* Sc2Ag2SnS6 (space group C2/m, No. 12), Ag(Sc) (q = 0), 33 atoms per supercell, pure elements as reference: HSE (remark: doubtful: it includes the strain energy of another functional's geometry) E_f 6.71 eV
* YRuSn2, slab cut parallel to the (001) plane, thickness t ≈ 11 Å (ordered-cell indices), Pb substitution at the outermost Sn sites: GGA-PBEsol WF 3.85 eV
* In4Ga3P7 (space group R3m), Ge substituting for P (site 7 of 7), 1 in 21: DFT-LDA (remark: doubtful: it includes the strain energy of another functional's geometry) substitution energy E_sub 1.29 eV
* TaMoSi(010) surface (space group Ima2, No. 46), t_film = 9.0 Å: HSE (remark: doubtful: it includes the strain energy of another functional's geometry) surface energy σ 3.27 J/m^2
* Fe3CoSi4 (space group R3, No. 146), Au(Fe), 1/12 substitution: GGA-PBEsol substitution energy E_sub 2.17 eV
* RhSb (space group Pnma), (001) surface, 15.8 Å film: r²SCAN mean NN distance 2.596 Å, slab thickness between the outermost nuclei 15.00 Å, shortest nearest-neighbor distance 2.554 Å
* LaP5 (space group P21/m): GGA-PBEsol (remark: doubtful: this method may have relaxed the cell to another structure than the given one) length of lattice vector a 4.638 Å, b-axis length 9.617 Å, c-axis lattice parameter 5.640 Å, β (conventional cell) 109.1 deg; vs experiment: a = 4.885, b = 9.673, c = 5.577 Å (diffraction, on the paper's own axes)
* HfZrAg (space group I4mm, No. 107), Na(Zr), 1/9 substitution: GGA-PBEsol average DOS within approximately ±0.4 eV of the Fermi level 0.633 states/eV per atom
* VMoS3Se (space group Cm, No. 8): r2SCAN+D3(BJ) volume per atom 18.2 Å³/atom
* CuIn2Bi2 (space group C2/c, No. 15): GGA-PBEsol (remark: doubtful) average DOS within approximately ±0.4 eV of the Fermi level 0.382 states/eV per atom
* NbMo8 (space group I4/mmm, No. 139), C(i) (q = 0), 27-atom supercell: r²SCAN average DOS within approximately ±0.4 eV of the Fermi level 0.591 states/eV per atom
* Tl2Cu2HfS4(010) surface (space group C2/m, No. 12), t_film = 5.6 Å: r²SCAN mean NN distance 2.407 Å, slab thickness between the outermost nuclei 6.388 Å, shortest nearest-neighbor distance 2.204 Å
* ZnWO4 (space group P2/c), Au substituting for Zn, 1 in 4: vdW-DF-C09 (remark: doubtful) total spin magnetic moment of the cell 0.281 Bohr magnetons, maximum atom-resolved spin moment 0.131 Bohr magnetons
* PdGa5 (space group I4/mcm, No. 140), Au(Pd), 1/4 substitution: PET-OMat-S (machine-learned potential) substitution energy E_sub 1.22 eV
* TaNbCu3Al3 (space group P4mm, No. 99), Li(Cu) (next to 2 Al, 6 Cu, 2 Nb and 2 Ta), 1/12 substitution: HSE substitution energy E_sub 0.59 eV
* K2AuCoO4(010) surface (space group Amm2, No. 38), t_film = 4.4 Å: r²SCAN surface energy σ 0.21 J/m^2